First-principles data

compound	space group	case	functional	volume per atom [Å³/atom]	experiment
RbCa7W7ReO32	P2	-	r2SCANh	13.4	-
orthorhombic Ba₄Sr₂Mg₂MnHfMo₂O₁₈	Immm	-	r2SCAN+U	13.0	-
rhombohedral SrSnN₂	R-3m	-	r2SCAN+rVV10	14.3	-
orthorhombic MgIn₄ON₄	Imm2	-	r2SCAN+rVV10	14.8	-
orthorhombic Ni₁₁Fe₂O₁₄	Pmma	-	DFT-HSE06	9.5	-
KBa5BiZn3Ge5O21	P21	-	r2SCAN+U	16.6	-
monoclinic TaReO₆	P2₁	-	BEEF-vdW	14.3	-
orthorhombic Hf₃Ni₂Si₃	Cmcm	-	DFT-r2SCAN	15.0	volume 15.35 Å³/atom (diffraction)
hexagonal RbCuAu₄	P-6m2	-	DFT-r2SCAN	21.1	-
PbTe2	Pnnm	-	r2SCAN+rVV10	38.3	-
rhombohedral InSiTe₃	R-3	-	HSE06+D3	28.9	-
HgPdF6	R-3	-	r2SCAN+rVV10	13.4	-
monoclinic Rb₃TlCu₂Nb₂O₂Te₆	P2₁	-	DFT-r2SCAN	33.6	-
Li4CaO	P4/nmm	-	DFT-r2SCAN	18.4	-
tetragonal CaF₂	P4₂/mnm	non-spin-polarized	r2SCAN+rVV10	15.7	CaF2 (Fm-3m): volume 13.58 Å³/atom (diffraction)
monoclinic Bi₂Ge₃Se₆	C2/m	-	r2SCAN+D4	26.5	-